DFT results

r2SCAN gives tetragonal ZrKCs<sub>2</sub>OF<sub>5</sub> [I4mm, no. 107] a lowest optical phonon frequency at Γ (imaginary shown as negative) of 24.89 cm^-1.
r2SCAN predicts that orthorhombic scandium disilicide [Cmcm, no. 63] has a volume of 16.8 Å^3/atom. In the lab, ScSi2 (P6/mmm) shows a volume of 14.97 Å³/atom (diffraction).
PBEsol gives triclinic ZnCuAgSiTe<sub>2</sub>Se<sub>2</sub> [P1, no. 1] a direction-averaged hole mass m<sub>h</sub> (harmonic mean) of 0.220 mₑ, a G<sub>Hill</sub> of 22.42 GPa, a VRH-averaged elastic modulus E of 59.78 GPa, a highest Γ-point phonon frequency of the simulation cell of 360.4 cm^-1, an enthalpy of mixing ΔH<sub>mix</sub> from the I-4 end members AgCuZnSiSe<sub>4</sub> and AgCuZnSiTe<sub>4</sub> of 10.51 meV per atom and a ν<sub>H</sub> of 0.333.
r2SCAN predicts that SbScO3 [R3m] has a volume of 14.8 Å^3/atom.